We ran vdW-DF2 on indium(II) telluride in No. 160 and found that its mean atomic volume is 41.3 Å3/atom. When InTe (Fm-3m) is measured, the volume is 29.22 Å³/atom (diffraction). When Ca2CdWO6 in R3 is calculated with DFT-PBEsol, the static dielectric constant is 18.4. We ran r²SCAN+rVV10 on antiperovskite Co₃NZn and found that its mean atomic volume is 10.2 Å3/atom. When SrPb4Se4S in Immm is calculated with MACE-MPA-0 (machine-learned potential), the polycrystalline transverse sound velocity is 1.795 km/s and the elastic-constant Debye temperature TD is 192.0 K. We ran DFT-PBEsol on Ge₂Ir in No. 225 (on the lattice of IrSn2) and found that its density of states within about 0.2 eV of the Fermi energy is 0.505 states/eV per atom, its mean Fermi speed is 6.282 10⁵ m/s, its Drude plasma energy ħω_p averaged over directions is 5.302 eV and its ρ0λ averaged over transport directions is 12.62 10⁻¹⁶ Ω m². When O₅Pt₂SSi₂ in No. 8 is calculated with DFT (LDA) (remark: doubtful: it includes the strain energy of another functional's geometry), the E_f is -1.50 eV atom⁻¹. When AgBaCaIrN in No. 74 (-0.5% biaxial strain in the (001) plane) is calculated with DFT-r2SCAN (remark: without LO-TO splitting), the maximum zone-center phonon frequency (no LO-TO splitting) is 874 cm^-1. When InLaSi₂ in No. 164 (-4.5% biaxial strain in the (11-20) plane) is calculated with DFT-HSE06, the theoretical bandgap energy is 0.00 eV. We ran DFT-PBEsol on hcp ruthenium metal in No. 194 (+3% uniaxial strain along [11-20]) (remark: without LO-TO splitting) and found that its maximum zone-center phonon frequency (no LO-TO splitting) is 266 cm^-1. When CoCrO₃ in No. 148 is calculated with DFT-r2SCAN, the largest local spin magnetic moment μ_spin is 2.762 Bohr magnetons. When Ir₆WZr in No. 187 is calculated with DFT-PBEsol, the density of states within about 0.2 eV of the Fermi energy is 0.417 states/eV per atom, the VRH shear modulus G is 196.8 GPa, the isotropic Young's modulus in the Voigt–Reuss–Hill (VRH) scheme is 494.6 GPa, the stiffness matrix element C11 is 609.6 GPa, the stiffness matrix element C12 is 204.1 GPa and the stiffness matrix element C13 is 186.6 GPa. We ran DFT-r2SCAN on 2H-gold (+0.5% uniaxial strain along [11-20]) (remark: doubtful: the k-mesh, or the interpolation on it, may be too coarse) and found that its E_strain is 0.210 meV/atom and its applied uniaxial stress (σ > 0 for tension) is 0.706 GPa.